Computed values

formula	symmetry	system	functional	remark	result	lab value
LuGa2AlO6	R-3	-	r²SCAN	-	wavenumber of the lowest-lying optical phonon at the Brillouin zone centre (negative if imaginary) 92.30 1/cm	-
trigonal Ir4S3OCl4	P3m1, trigonal	-	r²SCAN+D3(BJ)	-	computed E_g 1.51 eV	-
rhombohedral HfZrCN	R3m, rhombohedral	-	PBEsol+SOC	-	density of states N(E) averaged over approximately E_F ± 0.2 eV 0.248 states/eV per atom; mean magnitude of the group velocity on the Fermi surface 8.333 10⁵ m/s	-
tetragonal MgPt2Al	P4/mmm, tetragonal	-	PET-OMAD-S (machine-learned potential)	without LO-TO splitting	highest-frequency Γ mode without LO–TO splitting 336 1/cm	-
orthorhombic NbRuO4	Cmmm, orthorhombic	-	HSE	doubtful: the cells may be in different spin or electronic states, so their differences needn't come from the stated change	wavenumber of the lowest-lying optical phonon at the Brillouin zone centre (negative if imaginary) -141.6 1/cm	-
orthorhombic GaSe	Pnnm, orthorhombic	-	r²SCAN	doubtful: two programs disagree under PBEsol	atomic volume 26.3 Å3/atom	GaSe (P63/mmc): volume = 24.13 Å³/atom (diffraction)
rhombohedral As2SSe2	R-3m, rhombohedral	(0001) biaxial strain, ε = +1.5%	HSE06+D3(BJ)	-	computed lowest direct bandgap 0.571 eV; strain energy E_s 4.279 meV atom⁻¹; mean biaxial stress (tension positive) 2.223 GPa	-
rhombohedral Mg3Ga2O6	R3m, rhombohedral	-	GGA-PBEsol	-	incompressibility 151 GPa	-